{"formula": "Ge₂SiN₄", "sg": "#122", "case": "Sb atom occupying a Ge lattice site (Sb_Ge), substitution level 1/8", "xc": "PBE", "remark": "doubtful: the moment doesn't fit the electron count, so bands are partly filled on this k-mesh", "total magnetic moment per cell [μB]": 0.629, "largest on-site spin moment [μB]": 0.118}
{"formula": "LaRu2As2", "sg": "I4/mmm", "case": "(100) surface, 6.3 Å film", "xc": "PBEsol", "computed band-gap energy [eV]": 0.0, "experiment": "bulk LaRu2As2 (I4/mmm): band gap = 0 eV (a metal, no gap)"}
{"formula": "ordered Sn₀.₁₂₅Ge₀.₂₅Si₀.₆₂₅", "sg": "#160", "case": "neutral missing Sn atom (v_Sn), cell size N_atoms = 32", "xc": "PBE", "remark": "doubtful: the moment doesn't fit the electron count, so bands are partly filled on this k-mesh", "total magnetic moment per cell [μB]": 1.04, "largest on-site spin moment [μB]": 0.095}
{"formula": "hieratite (potassium silicofluoride)", "case": "(110) face, 11.7 Å slab", "xc": "HSE06@PBE", "computed band-gap energy [eV]": 8.9, "experiment": "bulk K2SiF6 (Fm-3m): optical gap = 9.6 eV (powder, 7.3 K, exciton peak in synchrotron VUV luminescence excitation spectrum)"}